## Fe2As (diiron arsenide) in P4/nmm, no. 129
AM05 results
V/N: 12 Å3/atom
observed: volume 13.10 Å³/atom (diffraction)

## LuSi (lutetium monosilicide) in Cmcm, no. 63
DFT (PBE) results
V/N: 20 Å3/atom

## LuCo3 in R-3m, no. 166
r2SCAN meta-GGA results
V/N: 14 Å3/atom

## K3B6O10Cl (KBOC) in R3m, no. 160
DFT (PBEsol) results
V/N: 13 Å3/atom
observed: volume 12.91 Å³/atom (293 K, diffraction)

## cubic boron nitride
r2SCANh results
V/N: 6 Å3/atom
observed: volume 5.91 Å³/atom (diffraction)

## cubic caesium silver indium chloride
r2SCAN+rVV10 results
V/N: 28 Å3/atom
observed: volume 28.68 Å³/atom (213 K, diffraction)

## alpha-hexaboron monoxide
r2SCAN+D3 results
V/N: 7 Å3/atom
observed: volume 7.37 Å³/atom (diffraction)

## TbFeO3 (terbium orthoferrite) in Pnma, no. 62
B3LYP results
V/N: 12 Å3/atom
observed: volume 11.39 Å³/atom (diffraction)

## α-dicobalt silicide
revPBE+D3 results
V/N: 10 Å3/atom
observed: volume 10.89 Å³/atom (diffraction)

## cubic niobium-three-tin
BEEF-vdW results
V/N: 19 Å3/atom
observed: volume 18.64 Å³/atom (diffraction)

## YCu2 in Imma, no. 74
revPBE results
V/N: 19 Å3/atom
observed: volume 18.07 Å³/atom (diffraction)

## B2 caesium iodide
revTPSS results
V/N: 49 Å3/atom
observed: volume 47.62 Å³/atom (diffraction)

## BiO(IO3) (bismuthyl iodate) in Pca21, no. 29
r2SCAN meta-GGA results
V/N: 15 Å3/atom
observed: volume 14.96 Å³/atom (296 K, diffraction)

## scandium orthoaluminate perovskite
optB86b-vdW results
V/N: 9 Å3/atom
observed: volume 9.30 Å³/atom (293 K, diffraction)

## Cr3Si in Pm-3n
RPBE results
V/N: 12 Å3/atom
observed: volume 11.81 Å³/atom (diffraction)

## CeMoO4Cl in Pc, no. 7
AM05 results
V/N: 15 Å3/atom
observed: volume 15.71 Å³/atom (297 K, diffraction)

## rock salt sodium hydride
DFT (PBE) results
V/N: 14 Å3/atom
observed: volume 14.53 Å³/atom (diffraction)

## KEuPSe4 in P21/m
revPBE results
V/N: 33 Å3/atom
observed: volume 29.30 Å³/atom (173 K, diffraction)

## Sb2O5 (antimonic oxide) in C2/c, no. 15
optB86b-vdW results
V/N: 12 Å3/atom
observed: volume 11.37 Å³/atom (diffraction)

## Ba4Ag3Ge20 in Pm-3n, no. 223
B3LYP results
V/N: 25 Å3/atom
observed: volume 23.59 Å³/atom (diffraction)

## B1 common salt
PET-OMat (a learned potential that was trained on PBE), at its own relaxed structure and not DFT's results
V/N: 23 Å3/atom
observed: volume 22.42 Å³/atom (295 K, diffraction)

## NdVO4 in I41/amd
LAK results
V/N: 15 Å3/atom
observed: volume 14.39 Å³/atom (diffraction)

## C15 ScAl2 in Fd-3m, no. 227
r2SCAN+D4 results
V/N: 18 Å3/atom

## hexagonal dinickel phosphide
LAK results
V/N: 11 Å3/atom
observed: volume 11.17 Å³/atom (diffraction)

## half-Heusler TiNiSn in F-43m
RPBE results
V/N: 18 Å3/atom
observed: volume 17.47 Å³/atom (diffraction)

## orthorhombic silicon(IV) selenide
r2SCAN0 results
V/N: 31 Å3/atom
observed: volume 28.28 Å³/atom (diffraction)

## cubic boron monophosphide
HSE06 hybrid DFT results
V/N: 12 Å3/atom
observed: volume 11.77 Å³/atom (diffraction)

## lacunar spinel GaV4Se8 in F-43m
B3LYP results
V/N: 23 Å3/atom
observed: volume 20.02 Å³/atom (diffraction)

## CdI2-type titanium(II) chloride in P-3m1, no. 164
PET-OMATPES (a learned potential that was trained on r2SCAN), at its own relaxed structure and not DFT's results
V/N: 23 Å3/atom

## CsSc(SeO3)2 in Pnma, no. 62
r2SCAN+D3 results
V/N: 17 Å3/atom
observed: volume 17.12 Å³/atom (298 K, diffraction)

## ErSi (erbium monosilicide) in Cmcm, no. 63
HSE06+D3 results
V/N: 20 Å3/atom
observed: volume 20.52 Å³/atom (diffraction)

## CdSb-type zinc monoarsenide
revPBE+D3 results
V/N: 19 Å3/atom
observed: volume 19.46 Å³/atom (100 K, diffraction)